Simulation summary

crystal; space group; case; experiment; method; remark; result
L12 LaPd3; -; -; -; PBEsol; -; resistivity at 300 K 7.4 μΩ cm
TiNbSi; No. 156; -; -; vdW-DF-cx; -; volume 17.0 Å³ per atom
AlWCN; No. 156; -; -; LAK; -; "density of states within about 0.2 eV of the Fermi level 0.228 states/eV per atom; mean Fermi velocity 4.151 10⁵ m/s"
NaNCO; R3m; -0.75% biaxial strain in the (0001) plane; -; PBEsol; without LO-TO splitting; top optical phonon 2272 cm⁻¹
TaWMoN3; No. 156; -; -; SevenNet-0 (machine-learned potential); -; "elastic constant C44 66.28 GPa; Poisson's ratio (Hill average) 0.374; longitudinal speed of sound in a polycrystal 6.142 km/s; transverse speed of sound in a polycrystal 2.752 km/s; elastic Debye temperature 421.0 K"
InB3N4; P-43m; -; -; GFN1-xTB (tight binding); -; bulk modulus 249 GPa
carbon (C); No. 227; -1.6% biaxial strain in the (001) plane; unstrained C (Fd-3m): volume = 5.67 Å³/atom (diffraction); RPBE; -; volume 5.6 Å³ per atom
ScAlN2; No. 156; -; -; LDA; doubtful; mean electron mass 0.80 electron masses